{"compound": "KBr2Cl", "space_group": "P21/m", "method": "DFT-r2SCAN", "cell volume per atom [Å^3/atom]": 35.9}
{"compound": "Pb2Pd5Se6", "space_group": "No. 166", "method": "DFT-r2SCAN", "E_f [eV/atom]": -0.36}
{"compound": "rock-salt LaAs", "space_group": "No. 225", "method": "DFT-r2SCAN", "cell volume per atom [Å^3/atom]": 29.8, "lab value": "volume 28.72 Å³/atom (diffraction)"}
{"compound": "ScZr3In2N2", "space_group": "No. 156", "method": "DFT-r2SCAN", "cell volume per atom [Å^3/atom]": 17.4}